ZrNiSi2 (space group P4/nmm) (on the lattice of TiNiSi2) was studied in HSE06 hybrid DFT, where its calculated band-gap energy equals 0.00 eV.
GdKTe$_{2}$ (space group R$\bar{3}$m, #166) (uniaxially strained by +0.8% along [0001]) was studied in r2SCAN0, where its calculated band-gap energy equals 2.50 eV.
Within PET-OMAD-S+D3(BJ) (machine-learned potential), Hf$_{2}$SSe$_{5}$Sn (space group P3m1, #156) (uniaxially strained by +2.4% along [11$\bar{2}$0]) is found to have an energy relative to the unstrained structure of 4.090 meV per atom and a stress along the uniaxial loading direction (positive for tension) of 2.381 GPa.
S$_{5}$Se$_{3}$Zr$_{4}$ (space group Pm, #6) was studied in vdW-DF-C09, where its electron effective mass m* equals 0.65 m0.
Within r2SCAN meta-GGA, AuCuIn$_{2}$ (space group Amm2, #38) is found to have a density of electronic states g(E) within roughly 0.2 eV on either side of the Fermi level of 0.321 states/eV per atom.
Within optB88-vdW, In$_{3}$Sr$_{2}$Zn (space group Cm, #8) is found to have a density of electronic states g(E) within roughly 0.2 eV on either side of the Fermi level of 0.359 states/eV per atom.
AgCu$_{2}$ (space group Fd$\bar{3}$m, #227) (in the Cu$_{2}$In lattice) was studied in r2SCAN meta-GGA, where its density of electronic states g(E) within roughly 0.2 eV on either side of the Fermi level equals 0.313 states/eV per atom, its ħω_p (directional average) equals 6.766 eV and its ⟨ρλ⟩ (orientational average) equals 10.13 10⁻¹⁶ Ω m².
Within ωB97X, ilmenite-type magnesium metagermanate (uniaxial strain ∥ [0001]: +1%, transverse dimensions constant) is found to have a calculated band-gap energy of 11.02 eV. Experiment gives unstrained MgGeO3 (Pbca) an optical gap of 5.68 eV (polycrystal, 295 K, diffuse reflectance).
Au$_{3}$Mo (space group R$\bar{3}$m, #166) was studied in DFT (PBEsol), where its mean atomic volume equals 16.5 Å^3/atom.
Within MGGAC, K3GaP2O8 (space group C2/m) is found to have an electron effective mass m* of 0.53 m0.
GeSe (space group R-3m) was studied in rVV10 (remark: without LO-TO splitting), where its highest optical phonon frequency at Γ equals 240 1/cm. In the lab, GeSe (gamma, hexagonal layered, P63mc) shows a highest zone-centre phonon of 269 cm⁻¹ (Raman spectroscopy).
Within HSE06 hybrid DFT, Ag$_{2}$Au$_{3}$La$_{2}$Pd$_{4}$Pt (space group Pm, #6) is found to have a calculated band-gap energy of 0.00 eV.
InTi$_{2}$W (space group P4/mmm, #123) (uniaxially strained by +3% along [110]) was studied in r2SCAN meta-GGA (remark: without LO-TO splitting), where its highest optical phonon frequency at Γ equals 294 1/cm.
Within HSE06 hybrid DFT, NbNi5 (space group F-43m) is found to have a mean atomic volume of 11.5 Å^3/atom.
AlCoCuNb (space group F$\bar{4}$3m, #216) was studied in PET-OMAD-S (machine-learned potential) (remark: without LO-TO splitting), where its highest optical phonon frequency at Γ equals 295 1/cm.
AsS$_{2}$Sb$_{3}$Se$_{4}$ (space group Cm, #8) was studied in HSE06+D3(BJ), where its calculated band-gap energy equals 0.42 eV.
Within PET-OMAD-S (machine-learned potential), NbTa$_{4}$W (space group C2/m, #12) (biaxially strained by +1.6% in the (010) plane) (remark: without LO-TO splitting) is found to have a highest optical phonon frequency at Γ of 196 1/cm.
AsB$_{5}$PSb$_{3}$ (space group R3m, #160) (biaxially strained by -0.75% in the (10$\bar{1}$0) plane) was studied in r2SCAN meta-GGA (remark: without LO-TO splitting), where its highest optical phonon frequency at Γ equals 766 1/cm.
Al$_{7}$Ni (space group Fm$\bar{3}$m, #225) (in the TiAl$_{7}$ lattice) was studied in DFT-LDA (remark: doubtful: the k-mesh, or the interpolation on it, may be too coarse), where its density of electronic states g(E) within roughly 0.2 eV on either side of the Fermi level equals 0.479 states/eV per atom.
Ge$_{9}$Sn$_{5}$ (space group R3m, #160) was studied in DFT-LDA, where its density of electronic states g(E) within roughly 0.4 eV on either side of the Fermi level equals 0.089 states/eV per atom.
Within PBEsol+SOC, Pt$_{6}$TaV (space group Cmmm, #65) (biaxially strained by +0.8% in the (001) plane) is found to have a density of electronic states g(E) within roughly 0.2 eV on either side of the Fermi level of 0.666 states/eV per atom, a maximum spin magnetic moment on a single atom of 0.769 Bohr magnetons and a maximum on-site orbital magnetic moment (absolute value) of 0.019 Bohr magnetons.
Within DFT (PBEsol), ZrPd6Sb (space group P4/mmm) is found to have an electron-phonon resistivity at 300 K of 43.6 micro-ohm cm.
Mg5AsP7 (space group Cm) was studied in DFT (PBEsol) (remark: without LO-TO splitting), where its highest optical phonon frequency at Γ equals 496 1/cm.
Cd5SSe3Te (space group Imm2) was studied in DFT (PBEsol), where its bulk modulus B equals 51 GPa.